Mo2NbCN2 [Pm], with the lattice vectors of Ta2NbCN2
functional: PBEsol
density of states within about 0.2 eV of the Fermi energy: 0.448 states/eV per atom

silica (SiO2) [P6_422], -0.8% equibiaxial strain in (0001)
functional: PBEsol
remark: doubtful
hole effective mass m_h* harmonically averaged over directions: 2.894 m_0

YGaAlN3 [Amm2]
functional: PBE
calculated band gap: 0.0 eV

Cd3SnSe2Te2 [Pmmm], with the lattice vectors of Pb3SnSe2Te2
functional: PBE
density of states within about 0.2 eV of the Fermi energy: 0.197 states/eV per atom

Sn5ZnO6 [Pmm2], -2% uniaxial strain along [010]
functional: PBE+D3(BJ)
strain energy: 0.416 meV/atom
uniaxial stress (+ tensile, − compressive): -0.373 GPa
hole effective mass m_h* harmonically averaged over directions: 0.947 m_0

AlLuO3 [P-3m1]
functional: PBEsol
average electron effective mass: 0.36 m_0

InAlO3 [R3c], -2% equibiaxial strain in (0001)
functional: MACE-MPA-0 (machine-learned potential)
strain energy: 11.94 meV/atom
average in-plane normal stress (+ tensile, − compressive): -9.263 GPa

SnGeSeTe [P4mm]
functional: SevenNet-l3i5 (machine-learned potential)
formation energy: -0.3 eV/atom

CdHg2SeTe2 [P3m1]
functional: r²SCAN
bulk modulus: 43 GPa

ordered PtCoSi0.5Sn1.5 [Pm]
functional: PBEsol
density of states within about 0.2 eV of the Fermi energy: 0.522 states/eV per atom

HfTaC2 [P-4m2]
functional: PET-OMat-S (machine-learned potential)
bulk modulus: 187 GPa

ZrHf3O8 [C222]
functional: PBE
remark: without LO-TO splitting
highest-frequency Γ mode without LO–TO splitting: 783 cm⁻¹

Ti4IrAg3 [P4/mmm], with the lattice vectors of Ti4IrCu3
functional: PBE
calculated band gap: 0.0 eV

pyrargyrite Ag3SbS3 [R3c]
functional: LDA
remark: doubtful: the gap is so narrow that the bands may be inverted
hole effective mass m_h* harmonically averaged over directions: 0.405 m_0

Ir2Ni6TaSi3 [Pm]
functional: PBEsol
density of states within about 0.4 eV of the Fermi energy: 0.504 states/eV per atom

Na2CoGe2O6 [Fdd2]
functional: PBE+U
lattice parameter a: 7.500 Å
b lattice parameter: 21.96 Å
c: 7.754 Å

fluorite-type PtSn2 [Fm-3m], -2.4% biaxial strain in the (001) plane
functional: LDA
remark: without LO-TO splitting
highest-frequency Γ mode without LO–TO splitting: 159 cm⁻¹

PbSi2CGe2 [P3m1], with the lattice vectors of HfSi2CGe2
functional: LDA
density of states within about 0.2 eV of the Fermi energy: 0.261 states/eV per atom

Nb2CN [Pm], -3% equibiaxial strain in (100)
functional: LDA
calculated band gap: 0.0 eV

Ti2MoGeSi5 [Cm]
functional: PBE
mean atomic volume: 14 Å3/atom

MnPtNi6 [P4/mmm], external pressure of 10 GPa
functional: PBE
magnetization M: 0.8 μ_B/atom

PdNi3Ge2Si2 [Pm], +2% biaxial strain parallel to (001), zero out-of-plane strain
functional: PBE
avg. NN distance r_NN: 2.370 Å
shortest Ge–X distance (X in the first shell): 2.349 Å
longest Ge bond length in the first coordination shell: 2.844 Å

tin triphosphide (SnP3) [R-3m], external pressure of 4 GPa
functional: PET-MAD-S 1.6 (machine-learned potential)
remark: without LO-TO splitting
highest-frequency Γ mode without LO–TO splitting: 394 cm⁻¹

ordered CdS0.25Se0.25Te0.5 [Pm]
functional: PBE
shortest Te–X distance (X in the first shell): 2.798 Å
longest Te bond length in the first coordination shell: 2.859 Å

ZnNiFe4O8 [R3m]
functional: LAK
calculated band gap: 0.9 eV
observed: Ni0.5Zn0.5Fe2O4 (alloy, Fd-3m): optical gap = 2.02 eV (ceramic, direct, sintered at 700 C)

InBP2 [P-4m2]
functional: PBE+D4
mean atomic volume: 18 Å3/atom

Co2FeAl [Cmmm], Cmmm ordered phase, 50% dissimilar pairs
functional: PBEsol
lattice parameter a: 5.593 Å
b lattice parameter: 11.26 Å
c: 2.840 Å
mass density: 7.455 g/cc
avg. NN distance r_NN: 2.425 Å

In3GaAl2N6 [Cm], +2% equibiaxial strain in (100)
functional: MACE-MPA-0 (machine-learned potential)
mean atomic volume: 14 Å3/atom

PbSrHfSnO6 [Pmmm], external pressure of 6 GPa
functional: PBEsol
calculated smallest valence-to-conduction band gap at the same k-point: 3.425 eV

B2 MgAg [Pm-3m]
functional: PBEsol
elastic tensor component C44: 55.70 GPa
ν_H: 0.310
longitudinal wave speed c_L in a polycrystal: 4.300 km s⁻¹
polycrystalline transverse sound velocity: 2.258 km s⁻¹
elastic-constant Debye temperature T_D: 288.4 K
observed: C44 = 47.5 GPa (at 300 K, by ultrasonic pulse-echo, on a single crystal)

GeBiInTe4, ultrathin sheet, biaxial strain ε_∥ = -0.5%
functional: PBE
remark: doubtful
CBM depth below vacuum: 4.5 eV

zirconium disulfide (ZrS2) [P4_2/nmc]
functional: PBEsol
remark: doubtful: it includes the strain energy of another functional's geometry
formation energy: -1.4 eV/atom
observed: ZrS2 (P-3m1): formation enthalpy = -576.9 kJ/mol, or -1.993 eV per atom (at 298 K)